DFT results

Calculations on Pb$_6$CdTeO$_{10}$ (C222$_1$, #20) with r²SCAN shifted to the HSE06 gap yield a lowest photon energy with direct absorption coefficient α$_{dir}$ ≥ 1 μm⁻¹ of 3.36 eV, a calculated offset of the absorption onset above the band gap of 0.30 eV, a lowest photon energy with direct absorption coefficient α$_{dir}$ ≥ 10 μm⁻¹ of 3.85 eV, a direct-transition absorption coefficient α(589 nm) of 0.00 per μm and an ideal solar cell efficiency for a 0.5 μm thick absorber with direct absorption only of 1.7 %.
With DFT (r2SCAN), we obtain for MnRh$_2$Te$_2$Se$_2$ (C2/m, #12) a 3d-projected electron count per Mn site in the occupied bands of 5.4, an occupied Mn 3d band center relative to the Fermi level of -3.59 eV, a 4d-projected electron count per Rh site in the occupied bands of 8.2, an occupied Rh 4d band center relative to the Fermi level of -2.97 eV, a 5s-projected electron count per Te site in the occupied bands of 1.8 and an occupied Te 5s band center relative to the Fermi level of -12.09 eV.
Calculations on Mg$_3$Bi$_2$ (trimagnesium dibismuthide) (R$\bar{3}$c, #167) with r²SCAN+rVV10 yield a B/G ratio of 1.92, a longitudinal wave velocity of 3.26 km/s, a shear-wave speed c$_s$ of 1.81 km/s, an average sound velocity of 2.01 km/s, a Debye temp. of 196 K and a lower limit of lattice thermal conductivity of 0.41 W/m-K. As measured, Mg3Bi2 (P-3m1) has a longitudinal speed of sound of 3.12 km/s (polycrystal, resonant ultrasound spectroscopy), a transverse speed of sound of 1.522 km/s (polycrystal, resonant ultrasound spectroscopy) and a Debye temperature of 175 K (single crystal, calorimetric, T^3 term of low-temperature heat capacity).
With DFT (r2SCAN), we obtain for double perovskite Sr$_2$GdIrO$_6$ an Ir–O nearest-neighbor distance of 1.96 Å, a Gd–O nearest-neighbor distance of 2.24 Å and a Sr–O nearest-neighbor distance of 2.55 Å.
With r²SCAN+U, we obtain for RbPb$_2$MoF$_8$ (P2/m, #10) a 4p-projected electron count per Rb site in the occupied bands of 6.0, a centre of gravity of the occupied Rb 4p states with respect to the top of the valence band of -8.76 eV, a 6s-projected electron count per Pb site in the occupied bands of 1.9, a centre of gravity of the occupied Pb 6s states with respect to the top of the valence band of -5.72 eV, a 6p-projected electron count per Pb site in the occupied bands of 0.7 and a centre of gravity of the occupied Pb 6p states with respect to the top of the valence band of -4.41 eV.
With r²SCAN+rVV10, we obtain for SrGeSe$_3$ (C2/m, #12) a B/G ratio of 2.09, a longitudinal wave velocity of 3.44 km/s, a shear-wave speed c$_s$ of 1.86 km/s, an average sound velocity of 2.08 km/s, a Debye temp. of 205 K and a lower limit of lattice thermal conductivity of 0.44 W/m-K.
Calculations on Ce$_2$TaReN$_6$ (P2$_1$/c, #14) with DFT (r2SCAN) yield an average volume per atom of 12.2 Å^3/atom.
Calculations on WMoTeS$_3$ (P3m1, #156) with r²SCAN+rVV10 yield a 400–700 nm absorption cross section per volume of a sphere in water in the small-particle limit of 5.2 μm²/μm³ and a 700–1350 nm absorption cross section per volume of a sphere in water in the small-particle limit of 1.2 μm²/μm³.
With DFT (r2SCAN), we obtain for SrMg$_4$Sn$_2$ (P4$_2$/mnm, #136) a C$_{11}$ of 73.9 GPa, a C$_{12}$ of 25.3 GPa, a C$_{13}$ of 21.6 GPa, a C$_{33}$ of 97.4 GPa, a C$_{44}$ of 25.5 GPa and a C$_{66}$ of 16.0 GPa.
With DFT (r2SCAN), we obtain for Ba$_4$BiSn$_3$O$_{12}$ (Im$\bar{3}$m, #229) a bare conduction-electron plasma energy E$_p$ of 1.92 eV, a lowest-energy plasmon of 0.86 eV, an interband transition threshold of 1.90 eV, a width of the transparency window above the plasmon of 1.04 eV, an absorptance averaged over the solar spectrum in the opaque limit of 83 % and a fraction of daylight transmitted by a 10-nm-thick film of 86 %.
With r²SCAN+U, we obtain for Fr$_2$KMnF$_6$ (I4/mmm, #139) a m(Mn) of 3.31 μB.
With DFT (r2SCAN), we obtain for Pd8AuAl2 (Immm) an Al-site V$_{zz}$ of -1.18 ×10²¹ V/m², an asymmetry parameter η of the Al EFG tensor of 0.34, a magnitude of e²qQ/h at the Al site of 4.19 MHz and a highest nuclear quadrupole resonance frequency of aluminum of 1.23 MHz.